formula & space group & system & method & result & observed \\
\hline
rocksalt cadmium monosulfide & Fm$\bar{3}$m, No. 225 & (110) in-plane biaxial strain of +0.5% & rVV10 & V/N 21.2 Å^3/atom & unstrained CdS (F-43m): volume 24.81 Å³/atom (diffraction) \\
gallium orthoniobate (GaNbO$_4$) & F$\bar{4}$3m, No. 216 & - & mBEEF & ΔH$_f$ -2.59 eV per atom & - \\
VSn2S6 & R-3 & - & rVV10 & bulk elastic modulus 41 GPa & - \\
TlAuI$_2$ & C2/m, No. 12 & uniaxial strain ∥ [001]: -0.5% & r²SCAN & lattice constant b 6.188 Å; c 6.341 Å; density 6.416 g cm⁻³; average nearest-neighbour interatomic distance 2.725 Å; shortest I nearest-neighbour distance 2.576 Å; longest I–neighbour distance in the first coordination sphere 2.576 Å & - \\
Ta$_6$C$_5$ & C2/m, No. 12 & +2% equibiaxial strain in (001), other strain components zero & SevenNet-l3i5 (machine-learned potential) & strain energy per atom 14.78 meV per atom; mean in-plane stress σ$_∥$ (positive = tensile) 9.347 GPa & - \\
TiAl5 & Amm2 & - & GGA-PBEsol & electron-phonon coupling parameter 0.398; electronic MFP λ$_e$ (T = 300 K) 7.599 nm & - \\
Cs$_2$KCoH$_6$ & Fm$\bar{3}$m, No. 225 & - & DFT-LDA & lowest zone-center optical phonon frequency (negative if imaginary) 74.12 cm^-1 & - \\
HgZn$_5$S$_5$Se & P3m1, No. 156 & - & MVS & calculated direct gap E$_g$,dir 1.925 eV & - \\